Calculated properties

Crystal, Symmetry, System, Functional, Remark, Result, observed
Ba2HFI2, "P-4m2, no. 115", "SL with (m, n) = (1, 1)", DFT (PBEsol), -, volume 27.5 Å3/atom, -
Sn2Sb2O4ICl, Amm2, -, HSE06 hybrid DFT, -, conduction-band effective mass 0.39 mₑ, -
HfTiV6, P21/m, 2 + 2 superlattice, HISS, -, calculated bandgap energy 0.00 eV, -
WCo4Cu, "F-43m, no. 216", -, r2SCAN meta-GGA, "doubtful: a missing or small moment may come from starting with too little spin, or none", electronic density of states near the Fermi level (within about 0.4 eV) 1.168 states/eV per atom, -
MAX-phase V2GaC, -, -, SCAN, -, electronic density of states near the Fermi level (within about 0.4 eV) 0.569 states/eV per atom, -
TiNbAl2, "P4/mmm, no. 123", "SL with (m, n) = (2, 2)", r2SCAN meta-GGA, doubtful, GH 71.78 GPa; Poisson's ratio νH in the Hill approximation 0.276; vL (polycrystal) 6.853 km s⁻¹; S-wave velocity of the polycrystalline material 3.812 km s⁻¹; Debye characteristic temperature from elastic data 497.8 K, -
Nd2MnReGe2, "P-4m2, no. 115", "SL with (m, n) = (1, 1)", r2SCAN meta-GGA, doubtful: the cell isn't fully relaxed, calculated bandgap energy 0.00 eV, -
Al2SbAs, "P-421m, no. 113", "SL with (m, n) = (2, 2)", r2SCAN meta-GGA, -, calculated bandgap energy 1.33 eV, -
AlB2-type CrB2, -, -, HISS, -, electronic density of states near the Fermi level (within about 0.4 eV) 0.160 states/eV per atom; spin polarization near the Fermi level 13.02 %; highest spin magnetic moment among all atomic sites 2.421 μB, "ordered moment 0.5 μB (hexagonal C32 (AlB2-type), single crystal, for Cr, neutron scattering)"
YFeC2, Cc, -, DFT (PBEsol), -, Y–neighbour distance averaged over the 14 closest atoms 2.755 Å, -
BSiGeAs, "P-4, no. 81", "SL with (m, n) = (2, 2)", DFT (PBEsol), -, volume 17.0 Å3/atom, -
MnCoN2, P-4m2, 4 + 4 superlattice, DFT (PBEsol), -, formation energy per atom -0.28 eV/atom, -
IrGe, "P63/mmc, no. 194", -, SOGGA, -, formation energy per atom -0.27 eV/atom, IrGe (Pnma): formation enthalpy -66.21 kJ/mol (direct synthesis calorimetry)
Zr4RuRh3, "Amm2, no. 38", -, r2SCAN meta-GGA, -, volume 17.9 Å3/atom, -
AgCuIn2, P-6m2, -, HSE06 hybrid DFT, -, formation energy per atom 0.04 eV/atom, -
MoCo2Al3, P4/mmm, -, DFT (PBEsol), -, formation energy per atom -0.40 eV/atom, -
TiSnS4, "Imma, no. 74", "SL with (m, n) = (1, 1)", r2SCAN meta-GGA, -, crystallographic density Dx 3.719 g/cc; nearest-neighbor distance averaged over all atoms 2.473 Å; length of lattice vector a 6.982 Å; unit cell dimension b 7.332 Å; c-axis lattice parameter 10.29 Å; Sn–neighbour distance averaged over the 6 closest atoms 2.565 Å, -
Ru3Co2Ni, "P3m1, no. 156", -, DFT (PBEsol), -, electronic density of states near the Fermi level (within about 0.4 eV) 1.019 states/eV per atom; spin polarization near the Fermi level -26.63 %; highest spin magnetic moment among all atomic sites 1.756 μB, -
CoPdPt6Ge4, "Pm, no. 6", -, DFT (PBEsol), -, electronic density of states near the Fermi level (within about 0.4 eV) 0.360 states/eV per atom, -
Ta5VPdAu, "Pmm2, no. 25", "SL with (m, n) = (1, 1)", PET-OMat-S (machine-learned potential), -, volume 17.2 Å3/atom, -
Cs2NiRhS4, "P2/m, no. 10", "SL with (m, n) = (3, 3)", HSE06 hybrid DFT, -, total magnetic moment per atom 0.12 Bohr magnetons per atom, -
Co2TeSeS2, P21, 2 + 2 superlattice, PBEsol+DMFT, doubtful: the result may owe much to the strain of another method's geometry, largest screened d-shell local moment in the paramagnetic phase 0.444 μB; quasiparticle mass renormalization 1.590, -
Hf2TiN, "Cmmm, no. 65", -, DFT (PBEsol), -, electronic density of states near the Fermi level (within about 0.4 eV) 0.609 states/eV per atom, -
NaLiB2C2, "P-6m2, no. 187", "SL with (m, n) = (2, 2)", DFT (PBEsol), doubtful, total (electronic + ionic) dielectric constant 13.5, -
YZn2Ga2, P4/nmm, -, r2SCAN meta-GGA, -, length of lattice vector a 4.085 Å; c-axis lattice parameter 10.73 Å; crystallographic density Dx 6.663 g/cc; nearest-neighbor distance averaged over all atoms 2.590 Å; Ga–neighbour distance averaged over the 4 closest atoms 2.511 Å, -
HfZrB4, P6/mmm, 2 + 2 superlattice, PET-OMat-S (machine-learned potential), -, formation energy per atom -1.00 eV/atom, -
Sc2Fe2CoAl, "C2/m, no. 12", -, PBEsol+DMFT, -, calculated bandgap energy 0.00 eV, -
RhAl2, Fm-3m, -, r2SCAN meta-GGA, -, calculated bandgap energy 0.00 eV, -
CoNi, "P4/nmm, no. 129", "SL with (m, n) = (2, 2)", PBEsol+SOC, -, electronic density of states near the Fermi level (within about 0.4 eV) 1.200 states/eV per atom; highest spin magnetic moment among all atomic sites 1.600 μB; largest single-atom μ_orb (magnitude) 0.070 μB, "CoNi (alloy, Fm-3m): ordered moment 1.8 μB (for Co, neutron diffuse scattering)"
Sr2CdSi, Amm2, -, PET-OMAD-S (machine-learned potential), -, formation energy per atom -0.34 eV/atom, -
GeSSe, "C2/m, no. 12", -, rev-vdW-DF2, -, mh* (harmonic average over directions) 1.362 mₑ, -
Li2Au2SeS, "C2/m, no. 12", "SL with (m, n) = (2, 2)", r2SCAN meta-GGA, -, conduction-band effective mass 0.47 mₑ, -